Simulation summary

When Cr<sub>2</sub>Ni<sub>3</sub>O<sub>24</sub>P<sub>6</sub>Sb (#146) is calculated with r²SCAN+U, the V/N is 12 Å³ per atom.
We ran r2SCAN on LaTaPt2Sn2 (Pmn21) and found that its V/N is 23 Å³ per atom.
When AgBr<sub>6</sub>CsSn (#149) is calculated with r²SCAN+rVV10, the V/N is 39 Å³ per atom.
When CaIr<sub>2</sub>K<sub>3</sub>O<sub>9</sub> (#194) is calculated with r2SCAN, the V/N is 15 Å³ per atom.
When Ba<sub>9</sub>N<sub>12</sub>Nb<sub>2</sub> (#2) is calculated with r2SCAN, the V/N is 21 Å³ per atom. In the lab, Ba9N12Nb2 (P-1) shows a volume of 20.46 Å³/atom (diffraction).
When Bi<sub>15</sub>CaO<sub>48</sub>Ti<sub>12</sub> (#1) is calculated with r2SCAN, the V/N is 13 Å³ per atom.
We ran r2SCAN on Al<sub>2</sub>Co<sub>2</sub>FeHf<sub>2</sub>Ir (#115) and found that its V/N is 14 Å³ per atom.
We ran r2SCAN on Mg3Ag3In2 (Pmmn) and found that its V/N is 19 Å³ per atom.
We ran r2SCAN on Ba<sub>4</sub>BiGe (#15) and found that its V/N is 46 Å³ per atom.
When Te<sub>3</sub>Tl<sub>2</sub>U (#12) is calculated with r²SCAN+rVV10, the V/N is 36 Å³ per atom.
When AsCoO<sub>6</sub>Sr (#149) is calculated with r²SCAN+U, the V/N is 12 Å³ per atom.
When NbO<sub>6</sub>Sr<sub>2</sub>Tm (#44) is calculated with r2SCAN, the V/N is 14 Å³ per atom.